## intermetallic ZrIrAgIn (space group F-43m, No. 216)
SCAN results
average volume per atom: 17.8 Å³/atom

## hafnium disulphide (HfS2) (space group Pnma, No. 62)
DFT-r2SCAN results
average volume per atom: 17.9 Å³/atom

## LiCa2BiO (space group P4/mmm)
DFT-PBEsol results
average volume per atom: 20.0 Å³/atom

## Zr2Zn2GaGe (space group P-6m2)
DFT-PBEsol results
average volume per atom: 16.7 Å³/atom

## digallium triselenide (Ga2Se3) (space group I41md, No. 109), +2.4% (001) biaxial strain
DFT-HSE06 results
average volume per atom: 29.5 Å³/atom
experiment: unstrained Ga2Se3 (Cc): volume 24.56 Å³/atom (diffraction)

## LaY2Cu (space group P4mm)
DFT-HSE06 results
average volume per atom: 29.3 Å³/atom

## intermetallic Ru2CuAl3 (space group P3m1, No. 156)
PET-MAD-S 1.6 (machine-learned potential) results
average volume per atom: 13.9 Å³/atom

## As2 Ge1 Rb2 (space group Ibam, No. 72)
PET-MAD-S 1.6 (machine-learned potential) results
average volume per atom: 33.8 Å³/atom

## Mo2WAl (space group Fm-3m)
DFT-PBEsol results
average volume per atom: 15.2 Å³/atom

## NaLi2S9 (space group Imm2)
MACE-MPA-0 (machine-learned potential) results
remark: doubtful: it relaxed to a cell whose proportions differ from the given one's by over 8%
average volume per atom: 22.1 Å³/atom

## ordered CsAgZn0.5Hg0.5Se2 (space group C222, No. 21)
DFT-HSE06 results
average volume per atom: 28.8 Å³/atom

## C2 Cl1 N1 O1 (space group P-1, No. 2), at 6 gigapascals
HSE06+D3(BJ) results
average volume per atom: 13.1 Å³/atom

## ZnGePAs (space group R3m)
optB86b-vdW results
average volume per atom: 21.7 Å³/atom

## N2 S1 Sb1 Ti4 (space group P-6m2, No. 187)
SCAN results
average volume per atom: 13.3 Å³/atom

## 2H-molybdenum ditelluride
rev-vdW-DF2 results
average volume per atom: 25.5 Å³/atom
experiment: volume 24.96 Å³/atom (diffraction)

## Ru7Al (space group Fmm2)
MACE-MPA-0 (machine-learned potential) results
average volume per atom: 14.0 Å³/atom